Simulation summary

Boltzmann equation in r²SCAN run on tetragonal Ag2InGaTe4 [I-4, tetragonal] finished: Wigner coherence term as a fraction of the total lattice thermal conductivity at 300 K (r2SCAN, Boltzmann transport) = 5.00 %, maximum-to-minimum directional phonon thermal conductivity ratio at 300 K from the r²SCAN functional = 1.05, smallest principal value of the lattice thermal conductivity tensor at 300 K calculated with the r²SCAN functional = 1.64 W/(m K), mean fractional phonon linewidth ⟨Γ/ω⟩ at T = 300 K from r²SCAN = 4.0 %, BTE-calculated mean phonon thermal conductivity κph at 300 K using the r²SCAN functional = 1.70 W/(m K)
Boltzmann equation in r²SCAN run on delafossite copper scandium oxide [R-3m, rhombohedral] finished: Wigner coherence term as a fraction of the total lattice thermal conductivity at 300 K (r2SCAN, Boltzmann transport) = 0.66 %, lattice thermal conductivity along the least conductive direction at 300 K (BTE, r2SCAN) = 19.47 W/(m K), average phonon linewidth-to-frequency ratio at 300 K from the Boltzmann transport equation with r2SCAN = 1.56 %, orientationally averaged κ_lat at 300 K from r2SCAN = 22.9 W/(m K)
Boltzmann equation in r²SCAN run on orthorhombic Cs2MnTe2 [Ibam, orthorhombic] finished: Wigner coherence term as a fraction of the total lattice thermal conductivity at 300 K (r2SCAN, Boltzmann transport) = 11.80 %, average phonon linewidth-to-frequency ratio at 300 K from the Boltzmann transport equation with r2SCAN = 3.25 %
Boltzmann equation in r²SCAN run on alpha-zinc orthophosphate finished: Wigner coherence term as a fraction of the total lattice thermal conductivity at 300 K (r2SCAN, Boltzmann transport) = 13.42 %, max/min LTC anisotropy at 300 K (DFT-r2SCAN + BTE) = 1.58, lattice thermal conductivity along the least conductive direction at 300 K (BTE, r2SCAN) = 1.66 W/(m K), average phonon linewidth-to-frequency ratio at 300 K from the Boltzmann transport equation with r2SCAN = 2.94 %, BTE-calculated mean phonon thermal conductivity κph at 300 K using the r²SCAN functional = 2.27 W/(m K), direction-averaged κL (r2SCAN, 300 K, 20 nm grains) = 1.29 W/(m K)
Boltzmann equation in r²SCAN run on 1:2 ordered perovskite barium magnesium tantalate finished: Wigner coherence term as a fraction of the total lattice thermal conductivity at 300 K (r2SCAN, Boltzmann transport) = 7.17 %, max/min LTC anisotropy at 300 K (DFT-r2SCAN + BTE) = 1.15, lattice thermal conductivity along the least conductive direction at 300 K (BTE, r2SCAN) = 5.56 W/(m K), average phonon linewidth-to-frequency ratio at 300 K from the Boltzmann transport equation with r2SCAN = 1.62 %, orientationally averaged κ_lat at 300 K from r2SCAN = 6.1 W/(m K)
Boltzmann equation in r²SCAN run on rhombohedral Al6MoO12 [R-3, rhombohedral] finished: Wigner coherence term as a fraction of the total lattice thermal conductivity at 300 K (r2SCAN, Boltzmann transport) = 18.35 %, max/min LTC anisotropy at 300 K (DFT-r2SCAN + BTE) = 1.11, lattice thermal conductivity along the least conductive direction at 300 K (BTE, r2SCAN) = 6.14 W/(m K), average phonon linewidth-to-frequency ratio at 300 K from the Boltzmann transport equation with r2SCAN = 2.73 %, orientationally averaged κ_lat at 300 K from r2SCAN = 6.37 W/(m K)
Boltzmann equation in r²SCAN run on monoclinic double perovskite Sr2HoSbO6 finished: Wigner coherence term as a fraction of the total lattice thermal conductivity at 300 K (r2SCAN, Boltzmann transport) = 11.00 %, max/min LTC anisotropy at 300 K (DFT-r2SCAN + BTE) = 1.10, lattice thermal conductivity along the least conductive direction at 300 K (BTE, r2SCAN) = 3.38 W/(m K), average phonon linewidth-to-frequency ratio at 300 K from the Boltzmann transport equation with r2SCAN = 2.50 %, orientationally averaged κ_lat at 300 K from r2SCAN = 3.52 W/(m K)
Boltzmann equation in r²SCAN+rVV10 run on trigonal Nd2GeI2 [P-3m1, trigonal] finished: Wigner coherence term as a fraction of the total lattice thermal conductivity at 300 K (r2SCAN, Boltzmann transport) = 0.88 %, max/min LTC anisotropy at 300 K (DFT-r2SCAN + BTE) = 7.61, lattice thermal conductivity along the least conductive direction at 300 K (BTE, r2SCAN) = 0.88 W/(m K), average phonon linewidth-to-frequency ratio at 300 K from the Boltzmann transport equation with r2SCAN = 0.79 %, average lattice thermal conductivity at 300 K (r2SCAN+rVV10) = 4.78 W/(m K)
Boltzmann equation in r²SCAN+rVV10 run on orthorhombic Dy2ZrS5 [Pnma, orthorhombic] finished: Wigner coherence term as a fraction of the total lattice thermal conductivity at 300 K (r2SCAN, Boltzmann transport) = 8.20 %, max/min LTC anisotropy at 300 K (DFT-r2SCAN + BTE) = 1.43, lattice thermal conductivity along the least conductive direction at 300 K (BTE, r2SCAN) = 2.46 W/(m K), average phonon linewidth-to-frequency ratio at 300 K from the Boltzmann transport equation with r2SCAN = 1.77 %, average lattice thermal conductivity at 300 K (r2SCAN+rVV10) = 3.07 W/(m K)
Boltzmann equation in r²SCAN+rVV10 run on rhombohedral HgGa4Sb4Te [R3m, rhombohedral] finished: Wigner coherence term as a fraction of the total lattice thermal conductivity at 300 K (r2SCAN, Boltzmann transport) = 3.39 %, average phonon linewidth-to-frequency ratio at 300 K from the Boltzmann transport equation with r2SCAN = 2.88 %, average lattice thermal conductivity at 300 K for a grain size of 20 nm (r2SCAN+rVV10) = 1.52 W/(m K)
Boltzmann equation in r²SCAN run on wurtzite-derived magnesium germanium nitride finished: Wigner coherence term as a fraction of the total lattice thermal conductivity at 300 K (r2SCAN, Boltzmann transport) = 0.00 %, max/min LTC anisotropy at 300 K (DFT-r2SCAN + BTE) = 1.08, smallest principal value of the lattice thermal conductivity tensor at 300 K calculated with the r²SCAN functional = 62.63 W/(m K), average phonon linewidth-to-frequency ratio at 300 K from the Boltzmann transport equation with r2SCAN = 0.40 %, BTE-calculated mean phonon thermal conductivity κph at 300 K using the r²SCAN functional = 65.48 W/(m K)
Boltzmann equation in r²SCAN+rVV10 run on β-lithium gallium oxide finished: Wigner coherence term as a fraction of the total lattice thermal conductivity at 300 K (r2SCAN, Boltzmann transport) = 0.87 %, max/min LTC anisotropy at 300 K (DFT-r2SCAN + BTE) = 1.19, lattice thermal conductivity along the least conductive direction at 300 K (BTE, r2SCAN) = 21.06 W/(m K), average phonon linewidth-to-frequency ratio at 300 K from the Boltzmann transport equation with r2SCAN = 0.84 %, BTE-calculated mean phonon thermal conductivity κph at 300 K using the r²SCAN functional = 23.12 W/(m K); vs experiment: thermal conductivity 17 W/(m K) (single crystal, 295 K, 3-omega)
Boltzmann equation in r²SCAN run on triclinic Sc4Ga4O11 [P1, triclinic] finished: Wigner coherence term as a fraction of the total lattice thermal conductivity at 300 K (r2SCAN, Boltzmann transport) = 32.43 %, max/min LTC anisotropy at 300 K (DFT-r2SCAN + BTE) = 1.23, lattice thermal conductivity along the least conductive direction at 300 K (BTE, r2SCAN) = 2.53 W/(m K), average phonon linewidth-to-frequency ratio at 300 K from the Boltzmann transport equation with r2SCAN = 4.03 %, BTE-calculated mean phonon thermal conductivity κph at 300 K using the r²SCAN functional = 2.84 W/(m K), direction-averaged κL (r2SCAN, 300 K, 20 nm grains) = 1.97 W/(m K)
Boltzmann equation in r²SCAN+rVV10 run on tetragonal Ga4SiSb2Te [I-42m, tetragonal] finished: Wigner coherence term as a fraction of the total lattice thermal conductivity at 300 K (r2SCAN, Boltzmann transport) = 0.59 %, max/min LTC anisotropy at 300 K (DFT-r2SCAN + BTE) = 1.17, lattice thermal conductivity along the least conductive direction at 300 K (BTE, r2SCAN) = 11.92 W/(m K), average phonon linewidth-to-frequency ratio at 300 K from the Boltzmann transport equation with r2SCAN = 0.62 %, average lattice thermal conductivity at 300 K (r2SCAN+rVV10) = 13.25 W/(m K)
Boltzmann equation in r²SCAN+rVV10 run on tetragonal Cd3BeS4 [I-42m, tetragonal] finished: Wigner coherence term as a fraction of the total lattice thermal conductivity at 300 K (r2SCAN, Boltzmann transport) = 1.46 %, max/min LTC anisotropy at 300 K (DFT-r2SCAN + BTE) = 1.13, lattice thermal conductivity along the least conductive direction at 300 K (BTE, r2SCAN) = 5.60 W/(m K), average phonon linewidth-to-frequency ratio at 300 K from the Boltzmann transport equation with r2SCAN = 1.30 %, BTE-calculated mean phonon thermal conductivity κph at 300 K using the r²SCAN functional = 6.09 W/(m K)
Boltzmann equation in r²SCAN+rVV10 run on rhombohedral CdGa4As4S [R3m, rhombohedral] finished: Wigner coherence term as a fraction of the total lattice thermal conductivity at 300 K (r2SCAN, Boltzmann transport) = 1.00 %, max/min LTC anisotropy at 300 K (DFT-r2SCAN + BTE) = 2.04, lattice thermal conductivity along the least conductive direction at 300 K (BTE, r2SCAN) = 9.05 W/(m K), average phonon linewidth-to-frequency ratio at 300 K from the Boltzmann transport equation with r2SCAN = 0.70 %, average lattice thermal conductivity at 300 K (r2SCAN+rVV10) = 15.32 W/(m K)
Boltzmann equation in r²SCAN run on calcite-type gallium borate finished: Wigner coherence term as a fraction of the total lattice thermal conductivity at 300 K (r2SCAN, Boltzmann transport) = 2.00 %, max/min LTC anisotropy at 300 K (DFT-r2SCAN + BTE) = 1.04, lattice thermal conductivity along the least conductive direction at 300 K (BTE, r2SCAN) = 16.88 W/(m K), average phonon linewidth-to-frequency ratio at 300 K from the Boltzmann transport equation with r2SCAN = 1.10 %, orientationally averaged κ_lat at 300 K from r2SCAN = 17.08 W/(m K)
Boltzmann equation in r²SCAN run on monoclinic SrCaYRuO6 [Pc, monoclinic] finished: Wigner coherence term as a fraction of the total lattice thermal conductivity at 300 K (r2SCAN, Boltzmann transport) = 17.64 %, mean fractional phonon linewidth ⟨Γ/ω⟩ at T = 300 K from r²SCAN = 2.8 %
Boltzmann equation in r²SCAN run on trigonal Ca2ZnO3 [P-3m1, trigonal] finished: Wigner coherence term as a fraction of the total lattice thermal conductivity at 300 K (r2SCAN, Boltzmann transport) = 15.89 %, max/min LTC anisotropy at 300 K (DFT-r2SCAN + BTE) = 1.86, lattice thermal conductivity along the least conductive direction at 300 K (BTE, r2SCAN) = 1.92 W/(m K), average phonon linewidth-to-frequency ratio at 300 K from the Boltzmann transport equation with r2SCAN = 5.81 %, BTE-calculated mean phonon thermal conductivity κph at 300 K using the r²SCAN functional = 3.02 W/(m K), direction-averaged κL (r2SCAN, 300 K, 20 nm grains) = 2.52 W/(m K)
Boltzmann equation in r²SCAN run on α-quartz silicon dioxide finished: Wigner coherence term as a fraction of the total lattice thermal conductivity at 300 K (r2SCAN, Boltzmann transport) = 6.00 %, max/min LTC anisotropy at 300 K (DFT-r2SCAN + BTE) = 1.77, lattice thermal conductivity along the least conductive direction at 300 K (BTE, r2SCAN) = 4.76 W/(m K), average phonon linewidth-to-frequency ratio at 300 K from the Boltzmann transport equation with r2SCAN = 1.80 %, orientationally averaged κ_lat at 300 K from r2SCAN = 5.98 W/(m K); vs experiment: thermal conductivity 8.8 W/(m K) (quartz, 283 K)
Boltzmann equation in r²SCAN+rVV10 run on trigonal InSiS3 [P-31m, trigonal] finished: Wigner coherence term as a fraction of the total lattice thermal conductivity at 300 K (r2SCAN, Boltzmann transport) = 2.67 %, max/min LTC anisotropy at 300 K (DFT-r2SCAN + BTE) = 3.24, lattice thermal conductivity along the least conductive direction at 300 K (BTE, r2SCAN) = 2.13 W/(m K), average phonon linewidth-to-frequency ratio at 300 K from the Boltzmann transport equation with r2SCAN = 1.87 %, average lattice thermal conductivity at 300 K (r2SCAN+rVV10) = 5.3 W/(m K)
Boltzmann equation in r²SCAN run on orthorhombic strontium azide [Fddd, orthorhombic] finished: Wigner coherence term as a fraction of the total lattice thermal conductivity at 300 K (r2SCAN, Boltzmann transport) = 25.10 %, max/min LTC anisotropy at 300 K (DFT-r2SCAN + BTE) = 1.51, smallest principal value of the lattice thermal conductivity tensor at 300 K calculated with the r²SCAN functional = 1.24 W/(m K), average phonon linewidth-to-frequency ratio at 300 K from the Boltzmann transport equation with r2SCAN = 7.72 %, BTE-calculated mean phonon thermal conductivity κph at 300 K using the r²SCAN functional = 1.57 W/(m K)
Boltzmann equation in r²SCAN run on monoclinic ordered Mg0.25Zn0.75O [Cm, monoclinic] finished: Wigner coherence term as a fraction of the total lattice thermal conductivity at 300 K (r2SCAN, Boltzmann transport) = 0.63 %, maximum-to-minimum directional phonon thermal conductivity ratio at 300 K from the r²SCAN functional = 1.21, smallest principal value of the lattice thermal conductivity tensor at 300 K calculated with the r²SCAN functional = 26.29 W/(m K), mean fractional phonon linewidth ⟨Γ/ω⟩ at T = 300 K from r²SCAN = 0.9 %, BTE-calculated mean phonon thermal conductivity κph at 300 K using the r²SCAN functional = 28.29 W/(m K)
Boltzmann equation in r²SCAN run on double perovskite strontium zinc tungstate [P21/c, monoclinic] finished: Wigner coherence term as a fraction of the total lattice thermal conductivity at 300 K (r2SCAN, Boltzmann transport) = 19.51 %, max/min LTC anisotropy at 300 K (DFT-r2SCAN + BTE) = 1.16, lattice thermal conductivity along the least conductive direction at 300 K (BTE, r2SCAN) = 2.44 W/(m K), mean fractional phonon linewidth ⟨Γ/ω⟩ at T = 300 K from r²SCAN = 3.5 %, orientationally averaged κ_lat at 300 K from r2SCAN = 2.63 W/(m K)
Boltzmann equation in r²SCAN+rVV10 run on tetragonal BiCu3Se4 [I-42m, tetragonal] finished: Wigner coherence term as a fraction of the total lattice thermal conductivity at 300 K (r2SCAN, Boltzmann transport) = 4.71 %, mean relative phonon linewidth at 300 K (dispersion-corrected r2SCAN) = 2.7 %
Boltzmann equation in r²SCAN run on In4Te3 [Pnnm] finished: Wigner coherence term as a fraction of the total lattice thermal conductivity at 300 K (r2SCAN, Boltzmann transport) = 17.25 %, max/min LTC anisotropy at 300 K (DFT-r2SCAN + BTE) = 2.37, lattice thermal conductivity along the least conductive direction at 300 K (BTE, r2SCAN) = 0.37 W/(m K), average phonon linewidth-to-frequency ratio at 300 K from the Boltzmann transport equation with r2SCAN = 3.80 %, orientationally averaged κ_lat at 300 K from r2SCAN = 0.60 W/(m K)
Boltzmann equation in r²SCAN+rVV10 run on hexagonal aluminum monoselenide [P63/mmc, hexagonal] finished: Wigner coherence term as a fraction of the total lattice thermal conductivity at 300 K (r2SCAN, Boltzmann transport) = 0.00 %, max/min LTC anisotropy at 300 K (DFT-r2SCAN + BTE) = 17.69, lattice thermal conductivity along the least conductive direction at 300 K (BTE, r2SCAN) = 1.99 W/(m K), average phonon linewidth-to-frequency ratio at 300 K from the Boltzmann transport equation with r2SCAN = 0.60 %, BTE-calculated mean phonon thermal conductivity κph at 300 K using the r²SCAN functional = 24.12 W/(m K)
Boltzmann equation in r²SCAN run on monoclinic KNdPdO3 [C2/m, monoclinic] finished: Wigner coherence term as a fraction of the total lattice thermal conductivity at 300 K (r2SCAN, Boltzmann transport) = 6.68 %, maximum-to-minimum directional phonon thermal conductivity ratio at 300 K from the r²SCAN functional = 3.75, smallest principal value of the lattice thermal conductivity tensor at 300 K calculated with the r²SCAN functional = 1.53 W/(m K), mean fractional phonon linewidth ⟨Γ/ω⟩ at T = 300 K from r²SCAN = 3.8 %, BTE-calculated mean phonon thermal conductivity κph at 300 K using the r²SCAN functional = 4.26 W/(m K)
Boltzmann equation in r²SCAN run on ZnBe2Te3 [Cc] finished: Wigner coherence term as a fraction of the total lattice thermal conductivity at 300 K (r2SCAN, Boltzmann transport) = 0.58 %, max/min LTC anisotropy at 300 K (DFT-r2SCAN + BTE) = 1.16, lattice thermal conductivity along the least conductive direction at 300 K (BTE, r2SCAN) = 16.06 W/(m K), average phonon linewidth-to-frequency ratio at 300 K from the Boltzmann transport equation with r2SCAN = 0.53 %, BTE-calculated mean phonon thermal conductivity κph at 300 K using the r²SCAN functional = 17.47 W/(m K)
Boltzmann equation in r²SCAN run on monoclinic TlUO2(HSeO3)(SeO3) [P21/c, monoclinic] finished: Wigner coherence term as a fraction of the total lattice thermal conductivity at 300 K (r2SCAN, Boltzmann transport) = 55.57 %, max/min LTC anisotropy at 300 K (DFT-r2SCAN + BTE) = 1.59, average phonon linewidth-to-frequency ratio at 300 K from the Boltzmann transport equation with r2SCAN = 6.93 %
Boltzmann equation in r²SCAN run on orthorhombic Ba2Y2O5 [Pbam, orthorhombic] finished: Wigner coherence term as a fraction of the total lattice thermal conductivity at 300 K (r2SCAN, Boltzmann transport) = 15.16 %, max/min LTC anisotropy at 300 K (DFT-r2SCAN + BTE) = 1.14, lattice thermal conductivity along the least conductive direction at 300 K (BTE, r2SCAN) = 2.23 W/(m K), average phonon linewidth-to-frequency ratio at 300 K from the Boltzmann transport equation with r2SCAN = 3.86 %, orientationally averaged κ_lat at 300 K from r2SCAN = 2.42 W/(m K)
Boltzmann equation in r²SCAN run on monoclinic CdFeO4 [P2/c, monoclinic] finished: Wigner coherence term as a fraction of the total lattice thermal conductivity at 300 K (r2SCAN, Boltzmann transport) = 11.00 %, mean fractional phonon linewidth ⟨Γ/ω⟩ at T = 300 K from r²SCAN = 3.2 %